Simulation summary

MnPtAgGa [F-43m] by MACE-MPA-0 (machine-learned potential) (remark: without LO-TO splitting) -> highest-frequency Γ mode without LO–TO splitting 174 cm⁻¹
ScPb2BiO6 [Fm-3m] by GGA-PBE (remark: without LO-TO splitting) -> highest-frequency Γ mode without LO–TO splitting 707 cm⁻¹
CdZn3S4 [P3m1], +2.4% strain along [0001], no Poisson relaxation by GGA-PBE (remark: without LO-TO splitting) -> highest-frequency Γ mode without LO–TO splitting 311 cm⁻¹
GeSSe [P3m1] by r2SCAN+rVV10 (remark: without LO-TO splitting) -> highest-frequency Γ mode without LO–TO splitting 386 cm⁻¹
trigonal selenium [P3221], biaxially strained by +0.8% in the (10-10) plane by PBE+D3(BJ) (remark: without LO-TO splitting) -> highest-frequency Γ mode without LO–TO splitting 201 cm⁻¹ [lab value: unstrained Se (trigonal, P3121): highest zone-centre phonon = 237 cm⁻¹ (A1 Raman)]
HfGeN2 [P4/mmm] by PET-OMat-S (machine-learned potential) (remark: without LO-TO splitting) -> highest-frequency Γ mode without LO–TO splitting 502 cm⁻¹
Ga2In3BN6 [Amm2] by GFN1-xTB (tight binding) (remark: without LO-TO splitting) -> highest-frequency Γ mode without LO–TO splitting 1194 cm⁻¹
Fe2Co3Pt3 [P4mm] by PET-OMat-S (machine-learned potential) (remark: without LO-TO splitting) -> highest-frequency Γ mode without LO–TO splitting 241 cm⁻¹
BaB6 (barium hexaboride) [Pm-3m], biaxially strained by -1.2% in the (110) plane by GGA-PBEsol (remark: doubtful; without LO-TO splitting) -> highest-frequency Γ mode without LO–TO splitting 1168 cm⁻¹
BaSrRu2O6 [P4/mmm] by MACE-MPA-0 (machine-learned potential) (remark: without LO-TO splitting) -> highest-frequency Γ mode without LO–TO splitting 594 cm⁻¹
CdZnSSe [Pmm2], biaxially strained by +1.5% in the (100) plane by r²SCAN (remark: without LO-TO splitting) -> highest-frequency Γ mode without LO–TO splitting 264 cm⁻¹
WMoTe4 [P-6m2] by rVV10 (remark: without LO-TO splitting) -> highest-frequency Γ mode without LO–TO splitting 270 cm⁻¹
AlBNSb [P-6m2], on the lattice of AlBNAs by r2SCAN+D3(BJ)+SOC (remark: without LO-TO splitting) -> highest-frequency Γ mode without LO–TO splitting 1184 cm⁻¹
MgZnO2 [R3m], +0.8% biaxial strain in the (0001) plane by GGA-PBE (remark: without LO-TO splitting) -> highest-frequency Γ mode without LO–TO splitting 522 cm⁻¹
Sr2HfPbO6 [P4/mmm] by MACE-MPA-0 (machine-learned potential) (remark: without LO-TO splitting) -> highest-frequency Γ mode without LO–TO splitting 714 cm⁻¹
Be12Cr [I4/mmm] by SevenNet-0 (machine-learned potential) (remark: without LO-TO splitting) -> highest-frequency Γ mode without LO–TO splitting 801 cm⁻¹
Cd2SSe [P3m1], biaxially strained by -1.5% in the (0001) plane by MACE-MPA-0 (machine-learned potential) (remark: without LO-TO splitting) -> highest-frequency Γ mode without LO–TO splitting 245 cm⁻¹
Cu2O [Pn-3m], +3% uniaxial strain along [110] by MACE-MPA-0 (machine-learned potential) (remark: without LO-TO splitting) -> highest-frequency Γ mode without LO–TO splitting 596 cm⁻¹ [lab value: unstrained Cu2O (cuprite, Pn-3m): highest zone-centre phonon = 605 cm⁻¹ (single crystal, infrared reflectance with Kramers-Kronig transformation)]
hexagonal diamond silicon [P63/mmc], +1% strain along [1-100], no Poisson relaxation by modified Tersoff (force field) (remark: without LO-TO splitting) -> highest-frequency Γ mode without LO–TO splitting 615 cm⁻¹ [lab value: unstrained Si (4-layer polytype, P63/mmc): highest zone-centre phonon = 516 cm⁻¹ (powder, Raman at room temperature)]
ScVHg [I4mm] by PET-OMat-S (machine-learned potential) (remark: not the ground state; without LO-TO splitting) -> highest-frequency Γ mode without LO–TO splitting 221 cm⁻¹
B2 RuGa [Pm-3m] by GGA-PBE (remark: without LO-TO splitting) -> highest-frequency Γ mode without LO–TO splitting 210 cm⁻¹
C (carbon), two-dimensional structure, ΔL/L0 = +2% along the in-plane direction orthogonal to a shortest lattice vector, other dimensions clamped by non-SCC DFTB+LJ (tight binding) (remark: doubtful: the k-mesh, or the interpolation on it, may be too coarse; without LO-TO splitting) -> highest-frequency Γ mode without LO–TO splitting 1681 cm⁻¹
TiTaCSi [R3m] by PET-OMat-S (machine-learned potential) (remark: without LO-TO splitting) -> highest-frequency Γ mode without LO–TO splitting 648 cm⁻¹
SbPO5 [Cc] by GGA-PBE (remark: without LO-TO splitting) -> highest-frequency Γ mode without LO–TO splitting 1288 cm⁻¹